Calculated properties

## intermetallic Ni₅ZnAl₂ in No. 65, neutral zinc vacancy (VZn), 32-atom supercell, referenced to the pure elements
r2SCAN meta-GGA results
formation energy: 2.2 eV

## hexagonal LaBr₃
r2SCAN meta-GGA results
volume: 32 Å³ per atom
measured: volume 30.98 Å³/atom (diffraction)

## In4P3As in R3m, (11-20) surface, 10.5 Å film
PBEsol+D3(BJ) results
electron affinity: 4.0 eV

## molybdenum silicide (Mo₂Si) in No. 162
mBEEF results
reflectance at 589 nm: 55.84 %
refractive index at 589 nm: 4.842
extinction coefficient at 589 nm: 3.120
refractive index at 193 nm: 1.149
extinction coefficient at 193 nm: 2.544

## intermetallic Ru₂NiAg in No. 65
HSE06 hybrid DFT results
density of states within about 0.4 eV of the Fermi level: 0.834 states/eV per atom

## TiVCoAl, (110) film, about 8 Å thick
DFT (PBEsol) results
lattice constant a: 4.217 Å
lattice constant b: 5.964 Å
mean distance to the nearest neighbour: 2.454 Å
height between the outermost atoms: 6.552 Å

## ceria (CeO₂), (111) surface plane, 15.6 Å slab
optB88-vdW results
remark: doubtful: it includes the strain energy of another functional's geometry
surface energy: 0.9 J/m²
measured: CeO2 (Fm-3m): mean surface energy 0.86 J/m² (surface enthalpy, hydrated surface, averaged over facets, calorimetry on nanoparticles)

## monoclinic BaBiO3 in C2/m
WC results
density of states within about 0.4 eV of the Fermi level: 0.068 states/eV per atom

## chromium gallium selenide (CrGaSe₃) in No. 36
DFT-LDA results
net magnetic moment: 0.6 μB per atom

## rutile CrO₂(100), 6.6 Å slab
vdW-DF-cx results
net magnetic moment: 0.7 μB per atom

## LaTaN₂O in No. 26
DFT (PBEsol) results
computed band gap: 1.1 eV
measured: LaTaN2O (alloy, C2/m): band gap 1.9 eV (optical measurement)

## perovskite GdVO₃(001), 7.9 Å slab
PBEsol+DMFT results
remark: not the ground state
largest lasting moment of a d shell in the paramagnet: 1.899 μB
largest instantaneous moment of a d shell: 2.131 μB

## titanium boride (Ti₃B₄) in No. 12
DFT-LDA results
density of states within about 0.4 eV of the Fermi level: 0.424 states/eV per atom

## MgZr₃Pt₂PdIn₂(010) in No. 38, 6.5 Å slab
HSE06 hybrid DFT results
work function: 4.0 eV

## L12 CrPt3 in Pm-3m, Si substituting for Cr, 1 in 8
PBEsol+DMFT results
largest lasting moment of a d shell in the paramagnet: 3.615 μB
largest instantaneous moment of a d shell: 3.836 μB

## barium thallium arsenide (BaTlAs) in No. 156
HSE06 hybrid DFT results
remark: doubtful: it includes the strain energy of another functional's geometry
formation energy: -0.8 eV per atom